{"compound": "Co4NiGa5", "space_group": "P4/m, no. 83", "method": "r²SCAN", "volume per atom [A^3/atom]": 12}
{"compound": "Li5PS4Cl2", "space_group": "Amm2, no. 38", "method": "r²SCAN", "volume per atom [A^3/atom]": 19}
{"compound": "Sm2CrNiSi4", "space_group": "Pmmn, no. 59", "system": "(1 0 2) surface", "method": "r²SCAN", "surface energy σ [J/m^2]": 1.6}
{"compound": "Co4Sn5", "space_group": "P-4c2, no. 116", "method": "r²SCAN", "E_form [eV/atom]": 0.2}
{"compound": "rhombohedral LaAlO3", "space_group": "R-3c", "system": "(12-32) surface", "method": "r²SCAN", "surface energy σ [J/m^2]": 1.6}
{"compound": "NdRu2O5", "space_group": "Pnma", "method": "r²SCAN", "volume per atom [A^3/atom]": 12}
{"compound": "Ni5Si", "space_group": "Cmmm, no. 65", "system": "(0 1 0) surface", "method": "r²SCAN", "surface energy σ [J/m^2]": 2.4}
{"compound": "Mo7Si3", "space_group": "I4/mmm", "method": "r²SCAN", "total magnetic moment per atom [Bohr magnetons per atom]": 0.0}
{"compound": "Ti4MnNi3Pb2Sb2", "space_group": "Cmm2, no. 35", "method": "PBEsol", "shear modulus μ [GPa]": 64, "Young's modulus (Y) [GPa]": 166}
{"compound": "MnOs4Ga", "space_group": "P-3m1", "method": "r²SCAN", "maximum on-site magnetic moment [μ_B]": 3.46, "net magnetization [T]": 0.00, "absolute value of the spin polarization at E_F [%]": 0.00, "energetic preference for ferromagnetism over the lowest-lying alternative ordering [meV per magnetic atom]": -177.7}
{"compound": "Sr2SbF", "space_group": "P4/nmm, no. 129", "method": "r²SCAN", "ρ_calc [g/cc]": 4.74, "formation energy with respect to competing phases [meV/atom]": 35, "cohesive energy (E_coh) [eV/atom]": 4.11}
{"compound": "Y2WN4", "space_group": "Pnma, no. 62", "system": "without spin polarization", "method": "r²SCAN", "E_form [eV/atom]": -1.5}
{"compound": "SrGe4", "space_group": "P2_1/m, no. 11", "method": "r²SCAN+rVV10", "volume per atom [A^3/atom]": 25}
{"compound": "carbon monoxide", "space_group": "Pnma, no. 62", "lab value": "CO (P63/mmc): bulk modulus 1.338 GPa (single crystal, 67.6 K, adiabatic)", "method": "r²SCAN+rVV10", "bulk modulus K [GPa]": 4}
{"compound": "ScVN2", "space_group": "Fd-3m", "method": "PBEsol", "bulk modulus K [GPa]": 265}
{"compound": "W3Be4B4", "space_group": "Immm, no. 71", "method": "r²SCAN", "formation energy with respect to competing phases [meV/atom]": 203, "cohesive energy (E_coh) [eV/atom]": 5.90, "electronic DOS g(E_F) [per eV per atom]": 0.27}
{"compound": "NaLi6La4V8O24", "space_group": "Pmm2, no. 25", "method": "r²SCAN", "ρ_calc [g/cc]": 5.08, "formation energy with respect to competing phases [meV/atom]": 89, "cohesive energy (E_coh) [eV/atom]": 5.88, "electronic DOS g(E_F) [per eV per atom]": 0.10}
{"compound": "NaLiLu2(NO3)8", "space_group": "P1, no. 1", "system": "start: r²SCAN", "method": "derived from DFT (r²SCAN)", "E_g (r2SCAN starting point of G0W0) [eV]": 3.88}
{"compound": "2H-WSe2", "space_group": "P63/mmc", "system": "(0001) surface", "lab value": "ionisation energy 5.3 eV ((0001) face, photoemission)", "method": "r²SCAN+rVV10", "ionization energy [eV]": 5.2}
{"compound": "SiTe3", "space_group": "Cc", "method": "r²SCAN+rVV10", "total magnetic moment per atom [Bohr magnetons per atom]": 0.0}
{"compound": "NFO", "space_group": "Imma, no. 74", "lab value": "NiFe2O4 (Fd-3m): ordered moment 4.73 μB (for Fe, octahedral site, neutron diffraction); NiFe2O4 (spinel, Fd-3m): saturation magnetisation 0.34 T (298 K)", "method": "r²SCAN", "maximum on-site magnetic moment [μ_B]": 3.81, "net magnetization [T]": 0.32, "energetic preference for ferromagnetism over the lowest-lying alternative ordering [meV per magnetic atom]": -277}
{"compound": "La3Ni4", "space_group": "Cmcm, no. 63", "method": "r²SCAN", "total magnetic moment per atom [Bohr magnetons per atom]": 0.0}
{"compound": "Fe3Pd3Pt2", "space_group": "C222, no. 21", "method": "r²SCAN", "bulk modulus K [GPa]": 202}
{"compound": "Y2SnSe4", "space_group": "R-3m, no. 166", "method": "AFQMC on cohesion (with the RPA's size correction)", "atomisation energy per atom calculated with AFQMC [eV/atom]": 4.83, "correlation share of E_coh [%]": 35}